PBE+D3(BJ) run on LiCuBr2 (space group P-4m2), (001)-plane biaxial strain: +0.75% (remark: without LO-TO splitting) finished: ω_max(Γ) = 338 cm-1
RPBE run on zinc-blende GaBi (space group F-43m) (remark: without LO-TO splitting) finished: ω_max(Γ) = 162 cm-1
PET-MAD-S 1.6 (machine-learned potential) run on GaAl6NAs6 (space group Cm) (remark: without LO-TO splitting) finished: ω_max(Γ) = 626 cm-1
PBE run on TaSiC2 (space group P3m1) (remark: without LO-TO splitting) finished: ω_max(Γ) = 768 cm-1
PBEsol run on LuCdSn (space group F-43m) (remark: without LO-TO splitting) finished: ω_max(Γ) = 148 cm-1
PBEsol run on Sc2O3 (space group R-3c) (remark: without LO-TO splitting) finished: ω_max(Γ) = 638 cm-1 [expt.: Sc2O3 (Ia-3): highest zone-centre phonon = 669 cm⁻¹ (powder, Raman)]
r2SCAN run on BaPbO2 (space group P4/mmm) (remark: without LO-TO splitting) finished: ω_max(Γ) = 299 cm-1
PBE run on cubic K2SiF6, uniaxially strained by -1.6% along [001] (remark: without LO-TO splitting) finished: ω_max(Γ) = 705 cm-1 [expt.: unstrained K2SiF6 (cubic, Fm-3m): highest zone-centre phonon = 722 cm⁻¹ (powder, infrared and INS)]
PET-OMAD-S (machine-learned potential) run on AuCu5Sn4Bi2 (space group Cm) (remark: without LO-TO splitting) finished: ω_max(Γ) = 235 cm-1
MACE-MPA-0 (machine-learned potential) run on B2 InRh (remark: without LO-TO splitting) finished: ω_max(Γ) = 160 cm-1
SevenNet-0 (machine-learned potential) run on TiTaW2Mo4 (space group R-3m) (remark: without LO-TO splitting) finished: ω_max(Γ) = 227 cm-1
PBE run on rock-salt ZrN (remark: without LO-TO splitting) finished: ω_max(Γ) = 477 cm-1
r2SCAN run on ordered Mg0.5Zn0.5O (space group Pmc21), uniaxially strained by +1% along [100] (remark: without LO-TO splitting) finished: ω_max(Γ) = 554 cm-1
MACE-MPA-0+D3(BJ) (machine-learned potential) run on marcasite-type RuP2, uniaxially strained by +3% along [100], zero transverse strain (remark: without LO-TO splitting) finished: ω_max(Γ) = 413 cm-1
CHGNet 0.3.0+D3(BJ) (machine-learned potential) run on CrF2 (space group P21/c) (remark: without LO-TO splitting) finished: ω_max(Γ) = 376 cm-1
PET-OMat-S (machine-learned potential) run on ordered TiS1.25Te0.25Se0.5 (space group Cm) (remark: without LO-TO splitting) finished: ω_max(Γ) = 346 cm-1
PET-OMAD-S (machine-learned potential) run on ScBAlN3 (space group P3m1) (remark: without LO-TO splitting) finished: ω_max(Γ) = 1030 cm-1
PET-MAD-S 1.6 (machine-learned potential) run on Ti4PdPt3Si4 (space group P-43m) (remark: without LO-TO splitting) finished: ω_max(Γ) = 375 cm-1
LDA run on ordered Ge0.75Si0.25 (space group P-6m2), uniaxially strained by -3% along [0001] (remark: without LO-TO splitting) finished: ω_max(Γ) = 409 cm-1
PBE+D3(BJ) run on Mo2S2SeTe (space group P3m1), +2% uniaxial strain along [0001], other dimensions held (remark: without LO-TO splitting) finished: ω_max(Γ) = 444 cm-1
LDA run on 1T-HfSe2, +1.5% biaxial strain in (0001), no Poisson relaxation (remark: without LO-TO splitting) finished: ω_max(Γ) = 213 cm-1
LDA run on HfO2 (space group P42/nmc), at 2 GPa (remark: without LO-TO splitting) finished: ω_max(Γ) = 683 cm-1 [expt.: HfO2 (P21/c) at ambient pressure: highest zone-centre phonon = 773 cm⁻¹ (Raman scattering)]
r2SCAN run on Na2O (space group Pn-3m) (remark: without LO-TO splitting) finished: ω_max(Γ) = 441 cm-1
PET-OMat-S (machine-learned potential) run on Ta2CoNiSi2 (space group R3m) (remark: without LO-TO splitting) finished: ω_max(Γ) = 346 cm-1